Calculated properties

Formula & Symmetry & Case & Functional & Calculated smallest valence-to-conduction band gap at the same k-point [eV] & measured \\
\hline
Sr2TiSnO6 & I4/m, tetragonal & (100) surface plane, 11.2 Å thick layer & HSEsol & 4.195 & - \\
cristobalite-like GeSe2 & I-42d, tetragonal & (110) surface plane, 12.2 Å thick layer & HSE06@PBE & 2.395 & bulk GeSe2 (P21/c): band gap 2.5 eV (crystalline) \\
antifluorite Na2Se & Fm-3m & (110) surface, 14.5 Å film & PBE & 2.022 & - \\
In2GaP3 & Imm2, orthorhombic & (100) surface plane, 4.0 Å thick layer & HSE06@PBE & 2.546 & - \\
ordered Mg0.5Zn0.5Te & Pmn2_1, orthorhombic & (100) surface plane, 8.9 Å thick layer & LDA+U & 2.231 & - \\
ordered Sn0.5Ge0.5O2 & P2_1/c, monoclinic & (010) surface plane, 9.9 Å thick layer & PBE0@PBE & 3.165 & - \\
B1 CdS & - & - & HSE06 & 3.034 & CdS (P63mc): band gap 2.42 eV \\
ZnSiCS & - & (11-20) film, about 8 Å thick (on the ordered crystal's own axes) & HSE06@PBE & 1.850 & - \\